MACE-MPA-0 (machine-learned potential) gives ScGaAl₂P₄ in P4/mmm, no. 123 ((001)-plane biaxial strain: +3%) a volume of 18 Å³/atom.
rev-vdW-DF2 gives CoBN₂ in P3̄m1, no. 164 (P = 8 GPa) a volume of 9 Å³/atom.
PBE+D3(BJ) predicts that Na3HI2 in P4/mmm has a volume of 31 Å³/atom.
PET-MAD-S 1.6 (machine-learned potential) gives Zn₃CTe in Pmmm, no. 47 a volume of 17 Å³/atom.
PET-OMAD-S (machine-learned potential) predicts that InBN₂ in P4̄m2, no. 115 has a volume of 10 Å³/atom.
PET-MAD-S 1.6 (machine-learned potential) predicts that RbAlPBr in Cc, no. 9 ((100)-plane biaxial strain: +0.5%) has a volume of 32 Å³/atom.
CHGNet 0.3.0+D3(BJ) (machine-learned potential) predicts that 1T-HfSe₂ ((0001)-plane biaxial strain: -1.5%) has a volume of 24 Å³/atom.
MACE-MPA-0 (machine-learned potential) gives MgHfO3 in R-3 a volume of 12 Å³/atom.
r²SCAN+D3(BJ) predicts that TaW₂ReS₈ in P2/m, no. 10 has a volume of 18 Å³/atom.
GGA-PBE predicts that rocksalt VN has a volume of 9 Å³/atom. When VN (Fm-3m) is measured, the volume is 8.79 Å³/atom (diffraction).
SevenNet-0 (machine-learned potential) gives La2NiIn5Ga5 in I-4m2 (-0.8% biaxial strain in the (001) plane) a volume of 24 Å³/atom.
vdW-DF-cx predicts that Be₃MgS₂Te₂ in R3m, no. 160 has a volume of 21 Å³/atom.
PET-OMat-S (machine-learned potential) predicts that TiMoN₂ in P6̄, no. 174 ((0001)-plane biaxial strain: +3%) has a volume of 11 Å³/atom.
PET-OMat-S (machine-learned potential) gives VMoP2 in P3m1 a volume of 14 Å³/atom.
GGA-PBEsol gives LaMoP₃ in Ama2, no. 40 (P = 2 GPa) a volume of 22 Å³/atom.
LDA gives VMo3Te2S6 in Pm (+0.8% uniaxial strain along [100]) a volume of 19 Å³/atom.